DFT results

BaCaIn2N2 [Imma, #74] was studied in DFT-PBEsol, where its min. optical phonon freq. at Γ (imag. as negative) equals -87.60 cm⁻¹.
Within DFT-PBEsol, pyrochlore Lu2Ge2O7 [Fd-3m] is found to have a cell volume per atom of 10.8 Å3/atom. Measurements on Lu2Ge2O7 (P41212) find a volume of 12.57 Å³/atom (diffraction).
Within PET-OMAD-S (machine-learned potential), Ba2CuZnGa2 [P-6m2] is found to have a cell volume per atom of 26.8 Å3/atom.
dititanium carbide (Ti2C) [P-3m1, #164] was studied in AM05, where its cell volume per atom equals 12.9 Å3/atom.
Within DFT (LDA), TiFePt2 [Fmmm, #69] is found to have a net magnetization of 0.59 μB per atom.
Ca3AlN [Pm-3m, #221] was studied in DFT-r2SCAN (remark: without LO-TO splitting), where its highest-frequency Γ mode without LO–TO splitting equals 293 cm⁻¹.
Mg2Cd3SeTe4 [R3m, #160] was studied in DFT-r2SCAN, where its heat of formation equals -0.80 eV atom⁻¹.
ScSb3S6 [R-3] was studied in DFT-PBEsol, where its orientationally averaged electronic relative permittivity ε_r,∞ equals 11.18 and its directionally averaged long-wavelength refractive index equals 3.344.